Relaxed structures from a DFT study of Br on O's site in PbZrO3 (Pbam)

They can include metastable forms and reference structures, such as a clean host or a free molecule. Learned potentials proposed many of the starting structures, and made any amorphous part.

A periodic cell (BrO47Pb16Zr16, charge -4, atomic moments summing to 0.5 μB), relaxed in r2SCAN:
80
Lattice="-5.9157 0 8.2202 5.9157 0 8.2202 0 11.8259 0" pbc="T T T"
O 0.056 2.972 1.93
O 0.047 6.024 1.947
Zr 1.448 4.533 2.106
Zr 1.459 10.3 2.243
O -0.205 9.041 2.355
O 0.101 0.103 2.503
Pb 1.213 1.497 4.049
Pb -1.7 4.366 3.989
O -1.302 1.91 4.124
O 1.133 4.33 4.106
O -1.735 7.59 4.097
O 1.69 9.934 4.193
Pb -1.399 10.22 4.218
Pb 1.73 7.426 4.357
O -2.858 11.776 5.604
O 0.138 0.074 5.819
O 3.065 5.787 5.822
O 3.057 11.745 5.975
Zr -1.557 1.397 6.117
Zr 1.432 4.439 6.112
O -2.75 5.699 6.081
Zr -1.491 7.323 6.142
O -0.23 9.074 6.098
Zr 4.386 1.421 6.157
O 2.997 2.987 6.235
O 0.189 6.12 6.154
Zr 1.566 10.387 6.187
Zr 4.442 7.445 6.298
O 2.593 8.538 6.333
O -2.923 2.906 6.435
O -3.154 8.737 6.369
O 0.044 2.958 6.478
Pb -1.875 4.245 8.095
O -1.159 1.238 8.224
O 4.558 1.431 8.209
Pb 1.103 1.667 8.217
Pb -4.835 2.108 8.175
Pb 4.106 4.356 8.245
O -4.314 4.481 8.187
O 1.704 4.643 8.236
O 3.851 6.734 8.207
Pb 1.547 7.272 8.227
O -1.316 7.474 8.232
Pb -4.41 7.552 8.2
Pb 5.148 9.813 8.236
Pb -1.087 9.875 8.244
O 1.286 10.432 8.219
Br -3.564 11.377 8.238
O -2.943 2.913 9.968
O 0.099 2.905 10.064
O 3.081 3.041 10.149
Zr 4.461 7.396 10.138
O 2.661 8.585 10.147
O -3.06 8.828 10.081
Zr 1.576 10.393 10.249
Zr -1.576 1.417 10.309
Zr 4.402 1.435 10.257
Zr 1.418 4.446 10.317
Zr -1.495 7.327 10.316
O -0.16 9.02 10.346
O -2.836 5.799 10.426
O 0.138 6.049 10.392
O 3.017 11.801 10.474
O 0.093 0.031 10.577
O 3.022 5.83 10.566
O -2.926 0.029 10.883
Pb 1.745 7.486 12.065
Pb -1.408 10.211 12.19
Pb 1.208 1.456 12.324
O -1.241 1.859 12.316
O 1.739 4.155 12.349
O 1.658 9.971 12.266
Pb -1.63 4.368 12.437
O -1.751 7.646 12.361
O 0.154 0.156 14.023
O -0.294 9.141 14.09
Zr 1.44 10.31 14.227
Zr 1.345 4.597 14.306
O -0.008 3.064 14.48
O 0.177 6.233 14.538

A periodic cell (BrO47Pb16Zr16, charge +1), relaxed in r2SCAN with forces of up to 0.19 eV/Å left:
80
Lattice="-5.9157 0 8.2202 5.9157 0 8.2202 0 11.8259 0" pbc="T T T"
O 0.133 8.696 1.68
O 0.158 2.785 1.822
Zr 1.379 4.429 2.048
Zr -1.392 7.387 2.078
O -0.177 5.745 2.189
Br -0.287 11.553 2.574
O -1.595 1.965 4.067
O 1.634 4.114 4.086
Pb -1.77 4.444 4.146
Pb 1.737 7.261 4.139
O -1.661 7.67 4.113
O 1.74 9.868 4.058
Pb 1.376 1.581 4.387
Pb -1.638 10.122 4.691
O 2.904 5.947 5.828
O -0.05 11.777 5.766
O -0.054 5.827 5.897
O -3.048 5.983 5.857
O 2.826 0.123 5.972
O -2.98 -0.001 6.061
Zr -1.556 1.479 6.101
Zr 1.543 10.328 6.074
Zr 4.391 1.47 6.188
O 0.219 2.748 6.19
Zr 1.419 4.44 6.18
Zr -1.407 7.288 6.225
Zr -4.461 10.371 6.24
O 3.123 3.101 6.284
O -0.136 8.957 6.3
O -2.764 3.124 6.396
O -3.037 8.817 6.392
O 2.9 8.835 6.517
Pb 4.226 4.555 8.071
Pb -4.198 7.339 8.141
O 4.64 1.234 8.243
O -1.176 1.251 8.19
Pb 1.22 1.417 8.21
Pb -4.74 1.515 8.246
Pb -1.756 4.335 8.24
O -4.154 4.702 8.221
O 1.676 4.761 8.193
O -1.646 6.893 8.209
O 4.161 7.015 8.219
Pb 4.665 10.174 8.19
O 1.238 10.709 8.194
Pb 1.814 7.513 8.327
Pb -1.13 10.32 8.304
O -4.686 10.702 8.258
O -2.841 8.746 9.73
O 3.03 8.988 9.948
O 3.202 3.459 10.034
O 0.006 8.882 10.027
O -2.754 3.121 10.098
Zr -1.557 1.445 10.249
Zr 4.172 1.792 10.216
O 0.283 2.715 10.168
Zr -4.127 10.106 10.223
O 2.646 0.375 10.325
Zr 1.379 4.505 10.252
Zr -1.38 7.339 10.285
Zr 1.581 10.415 10.291
O -2.95 11.782 10.328
O -0.184 5.74 10.497
O 2.712 6.177 10.536
O -3.083 6.009 10.602
O -0.118 11.709 10.562
Pb 1.169 1.546 12.201
O -1.386 1.755 12.318
O 1.643 4.109 12.318
Pb -1.821 4.361 12.273
O -1.655 7.752 12.314
O 1.435 10.082 12.336
Pb -1.197 10.415 12.309
Pb 1.775 7.361 12.391
O -0.127 11.711 14.113
O -0.065 5.84 14.287
Zr -1.438 7.379 14.34
Zr 1.412 4.402 14.368
O 0.178 2.783 14.602
O -0.067 8.873 14.677

A periodic cell (BrO47Pb16Zr16, charge -1), relaxed in r2SCAN with forces of up to 0.10 eV/Å left:
80
Lattice="-5.9157 0 8.2202 5.9157 0 8.2202 0 11.8259 0" pbc="T T T"
O -0.039 2.998 1.526
O -0.079 8.926 1.768
Zr 1.368 4.393 2.053
Zr -1.425 7.412 2.09
O -0.002 5.925 2.244
Br 0.096 0.185 2.423
O -1.811 2.01 4.097
O 1.575 4.15 4.075
Pb -1.67 4.557 4.086
Pb 1.765 7.271 4.127
O -1.643 7.736 4.122
O 1.62 9.796 4.103
Pb -1.614 10.386 4.32
Pb 1.671 1.691 4.556
O -0.046 11.805 5.756
O -2.963 5.906 5.901
O 0.038 5.988 5.872
O 2.906 5.955 5.949
O 2.946 11.791 5.907
O -2.855 11.699 5.969
Zr -1.496 1.522 6.128
Zr 1.512 10.341 6.098
Zr 4.46 1.463 6.215
O -0.01 2.952 6.161
Zr 1.412 4.497 6.191
Zr -1.39 7.4 6.195
Zr -4.408 10.359 6.215
O 2.889 2.929 6.313
O -3.069 8.747 6.382
O -0.11 8.989 6.398
O 2.878 8.816 6.549
O -3 2.903 6.621
Pb -4.223 7.344 8.04
Pb 4.426 4.476 8.078
O -1.301 1.152 8.214
Pb 1.462 1.489 8.236
Pb -4.471 1.662 8.195
O 1.478 4.63 8.242
O -4.223 4.815 8.223
O -1.604 6.985 8.223
O 4.215 7.021 8.241
Pb 4.685 10.201 8.208
Pb -1.157 10.442 8.196
O 1.253 10.761 8.227
O 4.044 1.301 8.254
Pb 1.84 7.47 8.276
O -4.476 10.497 8.268
Pb -1.763 4.398 8.382
O -3.13 2.749 9.9
O 2.921 8.887 9.885
O -3.138 8.353 10.041
O 3.439 3.773 10.102
O -0.119 8.972 10.066
Zr 4.016 1.844 10.229
Zr -4.156 10.004 10.244
Zr -1.557 1.425 10.264
O -0.328 3.163 10.317
Zr 1.452 4.414 10.27
Zr -1.317 7.334 10.265
Zr 1.55 10.366 10.308
O -2.701 11.466 10.433
O -2.728 5.572 10.48
O 0.036 0.054 10.575
O 2.778 6.167 10.62
O 0.055 5.913 10.676
O 2.992 11.766 10.659
Pb 1.475 1.557 12
Pb -1.539 4.412 12.142
O -1.68 7.679 12.331
Pb -1.292 10.514 12.328
O -1.664 1.684 12.355
O 1.681 4.113 12.367
Pb 1.735 7.323 12.38
O 1.441 9.993 12.358
O 0.012 5.903 14.255
O -0.121 11.714 14.35
Zr 1.464 4.407 14.373
Zr -1.433 7.377 14.362
O -0.095 8.895 14.712
O 0.005 2.926 14.755

A periodic cell (BrO47Pb16Zr16, charge -3), relaxed in r2SCAN with forces of up to 0.16 eV/Å left:
80
Lattice="-5.9157 0 8.2202 5.9157 0 8.2202 0 11.8259 0" pbc="T T T"
O -0.19 3.23 1.489
O 0.418 8.383 2.006
Zr -1.359 7.364 2.071
Br -0.852 10.943 2.332
O -0.058 5.765 2.431
Pb 1.465 1.579 3.992
O -1.39 1.777 4.028
Pb 1.527 7.259 3.983
O 1.671 4.008 4.059
Pb -1.629 4.528 4.107
O -1.63 7.694 4.111
O 1.678 10.041 4.064
Pb -1.658 10.178 4.905
O -0.039 5.839 5.789
O -2.936 5.893 5.763
O 2.951 5.902 5.894
O 3.129 11.591 6.018
O -0.087 11.723 5.98
Zr -1.494 1.533 6.142
Zr 1.456 10.371 6.09
O -2.962 11.812 6.137
Zr 4.403 1.535 6.19
Zr 1.46 4.39 6.175
Zr -1.386 7.289 6.21
O 0.01 2.966 6.273
O -2.844 3.073 6.285
O -3.138 8.704 6.295
O -0.059 8.853 6.349
O 2.993 3.02 6.529
O 2.829 8.774 6.511
Pb 4.334 10.339 7.755
Pb -1.596 4.404 8.078
O 4.194 1.106 8.19
O -1.215 1.325 8.215
Pb 4.31 4.401 8.159
O -4.12 4.815 8.19
O 1.436 4.781 8.205
O -1.626 6.923 8.207
O 4.346 7.17 8.217
Pb 1.81 7.544 8.248
O -4.721 10.244 8.223
O 1.419 10.678 8.221
Pb 1.477 1.462 8.349
Pb -4.199 7.429 8.251
Pb -1.193 10.561 8.527
Pb -4.552 1.424 9.034
O -2.801 8.858 9.781
O 3.04 3.157 9.883
O 2.908 8.807 9.975
O 0.009 8.918 10.054
Zr -1.616 1.6 10.218
Zr 4.386 1.657 10.2
O 0.286 2.695 10.247
O -2.311 3.606 10.166
Zr -4.401 4.364 10.211
Zr -4.246 10.155 10.232
O -2.82 11.659 10.174
Zr 1.45 4.499 10.261
Zr -1.387 7.384 10.291
Zr 1.578 10.359 10.318
O 2.523 0.437 10.385
O -0.131 5.79 10.525
O -0.15 11.722 10.51
O 2.95 5.929 10.56
O -3.133 6.131 10.574
Pb 1.272 1.498 12.081
Pb -1.628 4.462 12.21
O -1.687 1.77 12.3
O 1.563 4.091 12.318
O -1.655 7.742 12.287
O 1.574 10.15 12.344
Pb -1.34 10.412 12.372
Pb 1.794 7.408 12.523
O -0.073 0.009 14.084
O 0.122 6.033 14.2
Zr -1.453 7.332 14.313
O -0.241 9.047 14.318
Zr 1.437 4.364 14.376
Zr 1.401 10.457 14.473
O -0.103 3.044 14.614

A periodic cell (BrO47Pb16Zr16, charge -2, atomic moments summing to 0.6 μB), relaxed in r2SCAN with forces of up to 0.18 eV/Å left:
80
Lattice="-5.9157 0 8.2202 5.9157 0 8.2202 0 11.8259 0" pbc="T T T"
O -0.053 3.016 1.509
O -0.084 8.931 1.783
Zr 1.36 4.378 2.055
Zr -1.434 7.418 2.091
O -0.007 5.924 2.244
Br 0.072 0.229 2.416
O -1.774 2.02 4.127
O 1.547 4.14 4.079
Pb -1.653 4.525 4.066
Pb 1.769 7.248 4.109
O -1.648 7.726 4.126
O 1.589 9.794 4.102
Pb -1.598 10.392 4.305
Pb 1.66 1.671 4.574
O -0.06 11.777 5.728
O 2.999 11.737 5.838
O -2.953 5.907 5.929
O 0.054 6.011 5.853
O 2.91 5.964 5.926
O -2.834 11.679 5.997
Zr -1.49 1.527 6.122
Zr 1.516 10.332 6.099
O -0.029 2.997 6.199
Zr 1.414 4.512 6.194
Zr -1.39 7.395 6.194
Zr -4.395 10.351 6.205
O 2.916 2.958 6.33
O -3.062 8.743 6.407
O -0.115 8.99 6.401
O 2.88 8.813 6.54
O -2.993 2.914 6.64
Pb -4.22 7.351 8.043
Pb 1.54 1.484 8.116
Pb 4.455 4.469 8.083
O -1.302 1.145 8.22
O 4.1 1.23 8.202
Pb -4.493 1.662 8.219
O 1.459 4.708 8.234
O -4.224 4.827 8.234
O -1.598 6.979 8.228
O 4.213 7.029 8.242
Pb 4.705 10.226 8.191
Pb -1.162 10.447 8.178
O 1.259 10.724 8.228
Pb 1.832 7.464 8.299
O -4.497 10.496 8.27
Pb -1.764 4.381 8.379
O -3.127 2.757 9.895
O 2.915 8.89 9.907
O -3.128 8.381 10.036
O 3.431 3.78 10.085
O -0.114 8.956 10.063
Zr 3.9 1.812 10.203
Zr -1.544 1.416 10.26
O -0.342 3.171 10.326
Zr 1.452 4.374 10.255
Zr -1.318 7.329 10.268
Zr -4.174 10.018 10.252
Zr 1.529 10.366 10.316
O -2.722 11.483 10.439
O -2.747 5.59 10.504
O 0.023 0.046 10.612
O 2.772 6.175 10.6
O 0.048 5.903 10.68
O 2.971 11.749 10.698
Pb 1.497 1.603 12.04
Pb -1.523 4.415 12.135
O -1.687 1.707 12.349
O -1.672 7.678 12.332
Pb -1.312 10.523 12.347
O 1.681 4.179 12.378
Pb 1.724 7.287 12.361
O 1.444 9.96 12.366
O 0.014 5.906 14.271
Zr -1.421 1.462 14.415
Zr 1.476 4.414 14.385
Zr -1.436 7.38 14.365
O -0.118 11.688 14.358
O -0.088 8.887 14.713
O 0.011 2.938 14.766

A periodic cell (BrO47Pb16Zr16, atomic moments summing to 0.6 μB), relaxed in r2SCAN with forces of up to 0.18 eV/Å left:
80
Lattice="-5.9157 0 8.2202 5.9157 0 8.2202 0 11.8259 0" pbc="T T T"
O -0.067 3.014 1.677
O -0.088 8.959 1.753
Zr 1.383 4.402 2.068
Zr -1.387 7.404 2.08
O 0.092 5.985 2.215
Br 0.089 0.152 2.578
Pb -1.776 4.49 3.997
O -1.812 1.991 4.087
O 1.696 4.127 4.101
O -1.587 7.714 4.116
O 1.598 9.84 4.075
Pb 1.758 7.363 4.17
Pb -1.543 10.238 4.451
Pb 1.696 1.684 4.583
O -0.101 11.756 5.759
O 3.035 5.841 5.9
O -2.942 5.904 5.886
O 0.128 6.057 5.902
O -2.977 11.809 5.899
O 2.995 11.767 5.979
Zr -1.49 1.514 6.106
Zr 1.527 10.33 6.084
O -0.018 3.002 6.209
Zr 1.394 4.511 6.207
Zr -1.396 7.349 6.189
Zr -4.424 10.32 6.224
O -3.039 8.808 6.332
O -0.17 9.025 6.307
O 2.96 2.974 6.412
O 2.768 8.706 6.446
O -3 2.898 6.598
Pb 1.369 1.397 8.063
Pb 4.243 4.49 8.063
Pb -4.199 7.255 8.079
O -1.184 1.149 8.206
O 4.412 1.161 8.245
O -4.212 4.811 8.228
O 1.588 4.824 8.233
O -1.648 7.039 8.215
O 4.17 7.059 8.234
Pb -1.178 10.387 8.193
O 1.215 10.708 8.22
Pb -4.543 1.657 8.26
Pb 1.796 7.471 8.286
Pb 4.713 10.227 8.285
O -4.614 10.605 8.255
Pb -1.793 4.301 8.367
O -3.07 2.788 9.857
O 3.143 3.471 10.048
O -3.176 8.381 10.033
O 2.876 8.858 9.994
O -0.22 9.069 10.088
Zr 4.05 1.744 10.171
O -0.2 3.128 10.204
Zr -4.144 10.056 10.222
Zr -1.496 1.426 10.283
Zr 1.332 4.469 10.274
Zr -1.369 7.338 10.266
Zr 1.531 10.378 10.304
O -2.701 11.51 10.333
O -2.706 5.604 10.492
O 2.875 0.072 10.605
O 2.916 6.049 10.65
O 0.159 6.078 10.61
O 0.036 0.071 10.718
O -1.71 1.79 12.342
O 1.689 4.106 12.344
Pb -1.718 4.436 12.323
Pb 1.774 7.325 12.32
O -1.664 7.68 12.33
O 1.369 10.017 12.347
Pb -1.201 10.412 12.284
Pb 1.513 1.32 12.394
O 0.014 0.022 14.078
O 0.052 5.953 14.287
Zr -1.439 1.453 14.427
Zr 1.447 4.411 14.363
Zr -1.427 7.388 14.365
O 0.021 2.942 14.687
O -0.167 8.991 14.667

A periodic cell (BrO95Pb32Zr32, charge +1), relaxed in r2SCAN with forces of up to 0.17 eV/Å left:
160
Lattice="0 11.8259 -8.2202 0 -11.8259 -8.2202 -11.8314 0 -8.2202" pbc="T T T"
O -8.871 -0.021 -22.471
O -10.516 -1.841 -20.543
Pb -10.654 1.397 -20.523
O -10.022 3.93 -20.549
O -5.917 -0.001 -18.866
O -8.885 -0.012 -18.647
Zr -10.406 -7.381 -18.479
Zr -10.304 -1.487 -18.492
Zr -7.464 1.454 -18.502
Zr -10.397 4.439 -18.538
O -11.639 -9 -18.254
O -9.066 -3.104 -18.252
O -6.111 -2.809 -18.287
O -11.627 2.815 -18.272
O -5.723 2.809 -18.286
O -8.683 3.072 -18.185
Pb -10.605 -10.393 -16.528
Pb -10.088 -4.417 -16.461
O -10.077 4.784 -16.461
O -9.99 -7.07 -16.43
O -7.701 -4.754 -16.438
Pb -7.12 -1.522 -16.426
O -10.66 -1.161 -16.437
O -4.752 -1.13 -16.438
O -7.081 1.129 -16.438
O -1.172 1.16 -16.437
Pb -10.6 1.55 -16.443
Pb -4.712 1.522 -16.427
Pb -7.674 4.384 -16.439
O -7.711 7.083 -16.435
Pb -10.117 7.421 -16.427
O -8.473 -8.825 -14.856
O -11.485 -9.119 -14.593
O -9.135 -3.16 -14.561
O -3.143 -3.091 -14.638
O -6.123 -2.808 -14.61
O -11.629 2.826 -14.639
O -5.706 2.804 -14.61
O -8.686 3.092 -14.636
O -2.696 3.161 -14.56
O -9.121 8.686 -14.599
Zr -10.007 -7.71 -14.418
Zr -4.481 -7.4 -14.385
Zr -7.333 -4.488 -14.384
Zr -10.333 -1.473 -14.391
Zr -4.368 -1.46 -14.39
Zr -7.464 1.459 -14.391
Zr -1.5 1.473 -14.391
Zr -10.405 4.451 -14.39
Zr -4.499 4.487 -14.384
Zr -7.351 7.398 -14.385
Zr -10.308 10.343 -14.375
O -8.865 -0.035 -14.251
O -2.967 0.035 -14.25
O -5.857 -5.891 -14.246
O -5.978 5.886 -14.246
O -8.74 -6.031 -13.976
O -2.945 -5.915 -14.015
O -11.801 0.048 -14.001
O -5.917 -0.001 -14.013
O -0.032 -0.05 -14.001
O -8.89 5.916 -14.014
O -3.098 6.034 -13.978
Pb -1.78 -7.362 -12.355
Pb -4.106 -4.426 -12.36
Pb -7.067 -1.471 -12.389
Pb -4.766 1.47 -12.39
Pb -7.727 4.425 -12.362
Pb -10.053 7.361 -12.354
Pb -4.743 -10.301 -12.262
O -7.28 -9.98 -12.331
O -4.275 -7.744 -12.325
Pb -9.933 -4.314 -12.251
O -7.488 -4.099 -12.318
O -1.623 -4.094 -12.327
O -10.526 -1.818 -12.325
O -4.582 -1.836 -12.341
Pb -1.174 -1.487 -12.336
Pb -10.659 1.486 -12.336
O -7.251 1.835 -12.341
O -1.307 1.817 -12.325
O -10.21 4.093 -12.327
O -4.344 4.098 -12.318
O -7.559 7.743 -12.325
O -4.552 9.978 -12.331
Pb -7.09 10.302 -12.259
Pb -7.582 -7.323 -12.206
Pb -1.899 4.31 -12.249
Pb -4.253 7.321 -12.203
O -5.917 -0.001 -10.72
O -8.819 -5.954 -10.635
O -2.97 -5.906 -10.63
O -11.802 0.031 -10.614
O -0.03 -0.031 -10.616
O -8.863 5.904 -10.63
O -3.014 5.953 -10.634
O -0.001 5.912 -10.506
O -5.891 -5.899 -10.382
O -0.001 -5.913 -10.377
O -8.871 -0.014 -10.399
O -2.963 0.014 -10.399
O -5.942 5.897 -10.382
Zr -1.53 -10.34 -10.272
Zr -4.474 -7.396 -10.279
Zr -7.328 -4.436 -10.253
Zr -1.427 -4.446 -10.258
Zr -10.305 -1.467 -10.277
Zr -4.396 -1.439 -10.283
Zr -7.438 1.438 -10.283
Zr -1.527 1.466 -10.277
Zr -4.505 4.434 -10.254
Zr -7.359 7.395 -10.279
Zr -1.436 7.385 -10.318
Zr -4.369 10.371 -10.282
O -9.078 -3.122 -10.085
O -3.17 -3.087 -10.054
O -8.664 3.084 -10.054
O -2.755 3.121 -10.086
O -0.208 9.012 -10.053
O -2.769 -8.725 -10.032
O -6.081 -2.83 -10
O -0.195 -2.826 -10.034
O -5.753 2.829 -10.002
O -3.152 8.751 -9.966
Pb -4.298 -4.432 -8.408
Pb -7.536 4.431 -8.409
Pb -1.227 -1.434 -8.308
Pb -1.745 -7.409 -8.242
O -4.132 -7.074 -8.218
O -1.842 -4.758 -8.21
Pb -7.177 -1.527 -8.243
O -10.654 -1.168 -8.219
O -4.811 -1.046 -8.233
O -7.022 1.046 -8.234
O -1.179 1.168 -8.219
Pb -4.655 1.525 -8.245
Pb -1.715 4.404 -8.208
O -4.122 4.741 -8.215
O -1.755 7.041 -8.241
Pb -4.158 7.441 -8.218
Pb -1.232 10.275 -8.221
O -3.352 -2.996 -6.642
O -6.183 -2.758 -6.381
O -0.346 -2.709 -6.374
O -5.644 2.753 -6.379
O -2.708 3.142 -6.377
O -0.201 8.997 -6.419
Zr -1.823 -4.118 -6.197
Zr -4.459 -1.373 -6.155
Zr -7.373 1.371 -6.156
Zr -1.524 1.482 -6.155
Zr -1.427 7.374 -6.17
O -2.963 0.023 -6.03
O -0.002 5.911 -6.023
Br -0.007 -5.909 -5.836
O -5.917 -0.002 -5.699
O -1.812 -3.93 -4.109
Pb -1.178 -1.396 -4.079
O -1.316 1.841 -4.102
O -2.947 0.01 -2.206

A periodic cell (BrO95Pb32Zr32, charge -1), relaxed in r2SCAN:
160
Lattice="0 11.8259 -8.2202 0 -11.8259 -8.2202 -11.8314 0 -8.2202" pbc="T T T"
O -8.853 -0.02 -22.448
O -10.513 -1.832 -20.535
Pb -10.65 1.421 -20.514
O -10.073 3.977 -20.542
O -5.947 0.021 -18.781
O -8.9 0.025 -18.643
O -11.777 5.919 -18.627
Zr -10.387 -7.371 -18.469
Zr -10.293 -1.474 -18.472
Zr -7.461 1.474 -18.48
Zr -10.381 4.44 -18.516
Zr -4.381 -1.415 -18.433
O -9.009 -3.063 -18.268
O -11.607 2.808 -18.258
O -5.717 2.81 -18.279
O -6.115 -2.782 -18.175
O -8.659 3.11 -18.209
Pb -10.603 -10.37 -16.511
Pb -10.05 -4.399 -16.514
O -9.974 -7.075 -16.434
O -7.695 -4.732 -16.435
Pb -7.145 -1.539 -16.4
O -10.575 -1.176 -16.423
O -4.743 -1.101 -16.4
O -7.102 1.19 -16.411
O -1.179 1.189 -16.421
Pb -10.626 1.55 -16.411
Pb -4.722 1.576 -16.4
Pb -7.659 4.405 -16.415
O -10.043 4.772 -16.438
O -7.714 7.06 -16.439
Pb -10.134 7.429 -16.439
O -8.532 -8.862 -14.769
O -11.516 -9.087 -14.586
O -3.154 -3.084 -14.603
O -6.137 -2.797 -14.604
O -11.629 2.832 -14.611
O -5.694 2.796 -14.555
O -8.676 3.111 -14.597
O -9.078 8.719 -14.607
O -9.158 -3.169 -14.536
O -2.71 3.155 -14.514
Zr -10.035 -7.677 -14.412
Zr -4.47 -7.393 -14.371
Zr -7.336 -4.483 -14.375
Zr -10.362 -1.478 -14.387
Zr -4.366 -1.444 -14.367
Zr -7.478 1.456 -14.368
Zr -1.504 1.497 -14.378
Zr -10.408 4.456 -14.374
Zr -4.505 4.513 -14.374
Zr -7.357 7.387 -14.397
Zr -10.286 10.36 -14.365
O -5.859 -5.887 -14.251
O -11.82 5.923 -14.255
O -6.015 5.857 -14.257
O -8.881 -0.031 -14.192
O -2.969 0.048 -14.204
O -3.063 6.006 -14.059
O -8.738 -6.028 -13.966
O -2.943 -5.918 -14.004
O -5.934 0.003 -14
O -0.023 -0.033 -13.979
O -11.792 0.064 -13.994
O -8.893 5.93 -14
Pb -4.098 -4.394 -12.351
Pb -7.086 -1.455 -12.4
Pb -4.762 1.528 -12.39
Pb -4.292 7.693 -12.361
Pb -4.732 -10.354 -12.282
O -7.235 -10.038 -12.322
O -4.279 -7.777 -12.325
Pb -1.784 -7.383 -12.288
Pb -9.992 -4.323 -12.265
O -7.486 -4.093 -12.316
O -1.613 -4.098 -12.323
O -10.56 -1.839 -12.3
O -4.614 -1.825 -12.336
Pb -1.147 -1.471 -12.337
Pb -10.674 1.478 -12.309
O -7.246 1.857 -12.326
O -1.288 1.855 -12.311
O -10.198 4.102 -12.317
O -4.315 4.106 -12.311
Pb -7.726 4.416 -12.342
Pb -1.889 4.395 -12.296
Pb -10.027 7.384 -12.331
O -7.557 7.77 -12.331
O -4.727 10.117 -12.252
Pb -7.59 -7.312 -12.197
Pb -7.102 10.414 -12.241
O -5.945 -0.016 -10.724
O -8.814 -5.946 -10.637
O -2.993 -5.896 -10.641
O -11.803 0.037 -10.575
O -0.019 -0.023 -10.619
O -8.909 5.977 -10.62
O -2.938 5.908 -10.541
O -0.043 -5.962 -10.377
O -5.919 -5.921 -10.42
O -8.872 0.009 -10.386
O -2.968 0.035 -10.402
Zr -1.528 -10.337 -10.253
Zr -4.481 -7.394 -10.283
Zr -7.338 -4.424 -10.263
Zr -10.308 -1.456 -10.259
Zr -4.403 -1.411 -10.284
Zr -7.419 1.46 -10.269
Zr -1.524 1.486 -10.274
Zr -4.484 4.476 -10.271
Zr -7.292 7.404 -10.309
Zr -1.414 7.371 -10.328
Zr -1.42 -4.444 -10.247
O -6.092 5.733 -10.201
O -2.728 -8.684 -10.092
O -9.065 -3.107 -10.069
O -3.172 -3.078 -10.147
O -8.616 3.135 -10.076
O -2.756 3.109 -10.058
O -3.108 8.806 -10.07
O -0.157 -2.857 -10.015
O -6.058 -2.844 -9.97
O -11.609 2.821 -10.041
O -5.687 2.795 -10.014
O -0.143 8.984 -9.92
Pb -4.286 -4.381 -8.497
Pb -7.477 4.465 -8.396
O -1.881 -4.812 -8.252
Pb -1.28 -1.446 -8.292
O -4.829 -0.997 -8.255
Pb -1.758 -7.336 -8.219
O -4.161 -7.16 -8.219
Pb -7.111 -1.489 -8.208
O -10.638 -1.125 -8.194
O -7.034 1.08 -8.236
O -1.184 1.225 -8.207
Pb -4.628 1.506 -8.221
Pb -1.738 4.411 -8.227
O -4.121 4.755 -8.201
O -1.777 7.092 -8.204
Pb -4.122 7.429 -8.245
Pb -1.205 10.242 -8.206
O -3.113 -2.741 -7.229
O -6.022 -2.884 -6.409
O -0.416 -2.629 -6.354
O -5.653 2.761 -6.368
O -2.729 3.12 -6.375
O -0.184 9.001 -6.41
Zr -7.339 1.371 -6.154
Zr -1.985 -4.039 -6.15
Zr -4.366 -1.518 -6.142
Zr -1.533 1.476 -6.139
Zr -1.421 7.367 -6.149
Br -0.002 -5.794 -5.987
O -2.937 -0.02 -5.995
O -5.895 -0.067 -5.8
O -1.449 -4.012 -4.068
Pb -1.207 -1.483 -4.114
O -1.31 1.846 -4.091
O -2.996 0.074 -2.182
